DFT results

Calculations on trigonal LaTiY$_{2}$O$_{6}$ (space group #156) with MACE-MPA-0 (machine-learned potential) yield a mean atomic volume of 13.6 Å3/atom.

With DFT (r2SCAN), we obtain for tetragonal ZrVC$_{2}$ (space group #123) a density of electronic states g(E) within roughly 0.2 eV on either side of the Fermi level of 0.472 states/eV per atom and a mean carrier speed at the Fermi energy of 4.129 10⁵ m/s.

With AM05, we obtain for monoclinic Si$_{8}$C$_{3}$Ge$_{5}$ (space group #8) a density of electronic states g(E) within roughly 0.4 eV on either side of the Fermi level of 0.160 states/eV per atom.

Calculations on orthorhombic WMo (space group #65) (+1.6% [001] uniaxial strain) with EAM (force field) yield an elastic strain energy of 4.561 meV atom⁻¹ and a σ$_{uniaxial}$ (tensile > 0) of 5.782 GPa.

Calculations on Pb2AlTaO6 (space group P4/mmm) (+1% biaxial strain in the (001) plane) with DFT-PBEsol yield an electron effective mass m* of 0.44 m_0.

Calculations on zinc-blende GaN (pressure: 3 GPa) with Stillinger-Weber (force field) yield a mean atomic volume of 11.3 Å3/atom. Experiment gives GaN (P63mc) at ambient pressure a volume of 11.52 Å³/atom (diffraction).

With DFT-PBE, we obtain for YbH2 (space group Pnma) (+1% uniaxial strain along [100]) a calculated energy gap of 0.30 eV.

Calculations on an isolated sheet of BAs with r²SCAN+D3(BJ) yield an electron affinity (EA) of 4.10 eV.

Calculations on Ti3Ta2Ru4Cu (space group P4mm) (+1.6% biaxial strain in the (001) plane) with DFT-PBEsol yield a density of electronic states g(E) within roughly 0.2 eV on either side of the Fermi level of 0.503 states/eV per atom, an elastic strain energy of 8.393 meV atom⁻¹ and an average in-plane stress (tensile positive) of 5.593 GPa.

With WC, we obtain for an isolated sheet of Zr$_{3}$SnS$_{8}$ (remark: doubtful) a work function Φ of 6.57 eV.

With PET-OMat-S (machine-learned potential), we obtain for orthorhombic BaY$_{2}$MnO$_{5}$ (space group #71) a mean atomic volume of 14.7 Å3/atom.

Calculations on BaTiO3 (space group Amm2) with SevenNet-0+D3(BJ) (machine-learned potential) yield a formation enthalpy of -3.23 eV per atom. Experimentally, BaTiO3 (P4mm) has a formation enthalpy of -1660 kJ/mol (298 K, Barin's thermochemical tables).

Calculations on tetragonal RhNiAl$_{2}$ (space group #123) with DFT-PBEsol yield a mean atomic volume of 12.5 Å3/atom.

With DFT-PBE, we obtain for orthorhombic BaPbZr$_{2}$O$_{6}$ (space group #25) ((010) in-plane biaxial strain of +1.5%) an a of 4.268 angstrom, a lattice constant b of 8.325 angstrom, a c of 4.312 angstrom, a theoretical density of 6.753 g/cm3, an average nearest-neighbor distance ⟨d$_{NN}$⟩ of 2.190 angstrom and a minimum distance from Ba to its nearest neighbors of 2.880 angstrom.

With DFT-PBE, we obtain for trigonal SiGe (space group #156) (-1.5% strain along [1$\bar{1}$00], no Poisson relaxation) a lowest zone-centre optic mode frequency (negative when imaginary) of 60.94 cm⁻¹.

With DFT (r2SCAN), we obtain for trigonal Ge$_{2}$SSe$_{3}$ (space group #156) (remark: doubtful: it includes the strain energy of another functional's geometry) a formation enthalpy of -0.17 eV per atom.

Calculations on Pb2SnTiO6 (space group P4/mmm) with DFT-PBEsol yield a hole effective mass (harmonic mean over directions) of 0.462 m_0.

Calculations on tetragonal HfTiGe$_{2}$O$_{8}$ (space group #121) with DFT-PBE yield a calculated energy gap of 1.60 eV.

With DFT-PBEsol, we obtain for monoclinic CdZn$_{2}$O$_{3}$ (space group #8) (remark: doubtful: the gap is so narrow that the bands may be crossed or inverted) a calculated energy gap of 0.14 eV.

Calculations on hexagonal CdS with DFT-PBE yield a lowest zone-centre optic mode frequency (negative when imaginary) of 43.43 cm⁻¹.

With PW91, we obtain for an isolated sheet of MnFeTe$_{2}$ (uniaxial strain of +2% in the sheet plane, transverse to the shortest primitive vector, no Poisson relaxation) a calculated energy gap of 0.00 eV.

With DFT (r2SCAN), we obtain for VPbS2 (space group P63/mmc) (remark: doubtful) a density of electronic states g(E) within roughly 0.2 eV on either side of the Fermi level of 0.374 states/eV per atom.

With DFT (LDA), we obtain for rhombohedral PtCo$_{3}$GeS$_{2}$ (space group #166) (using the PtCo$_{3}$SnS$_{2}$ cell parameters) a magnetization M of 0.39 μ_B/atom.

Calculations on monoclinic Ti$_{2}$Nb$_{3}$N$_{5}$ (space group #12) with PET-MAD-S 1.6 (machine-learned potential) yield a compression modulus of 273 GPa.

With EAM (force field), we obtain for orthorhombic TaMo (space group #65) (under +2.4% shear between [100] and [010]) a lowest zone-centre optic mode frequency (negative when imaginary) of 120.5 cm⁻¹.

With DFT-PBEsol, we obtain for cubic RbCdF3 (space group Pm-3m) a lowest zone-centre optic mode frequency (negative when imaginary) of 54.94 cm⁻¹ and a ⟨ε$_{∞}$⟩ of 2.455.

With SevenNet-l3i5 (machine-learned potential), we obtain for Ca3PAs (space group Pmm2) a mean atomic volume of 32.6 Å3/atom.

With DFT-PBEsol, we obtain for cubic InCrF$_{4}$ (space group #215) a calculated energy gap of 0.00 eV.

With PBE+D3, we obtain for trigonal In$_{3}$As$_{2}$P (space group #156) (remark: doubtful) a modulus of rigidity (Hill average) of 25.17 GPa, an E$_{Hill}$ of 65.49 GPa, a single-crystal elastic constant C11 of 93.27 GPa, a single-crystal elastic constant C12 of 40.30 GPa, a single-crystal elastic constant C13 of 30.81 GPa and a single-crystal elastic constant C33 of 103.8 GPa.

With PET-OMAD-S (machine-learned potential), we obtain for SrCa4S5 (space group R-3m) a formation enthalpy of -2.21 eV per atom.

With DFT-PBE, we obtain for tetragonal SnSiO$_{4}$ (space group #82) (remark: without LO-TO splitting) an ω$_{max}$(Γ) of 920 cm⁻¹.

Calculations on tetragonal PbSnO$_{2}$ (space group #129) with r²SCAN+rVV10 yield a mean atomic volume of 18.6 Å3/atom.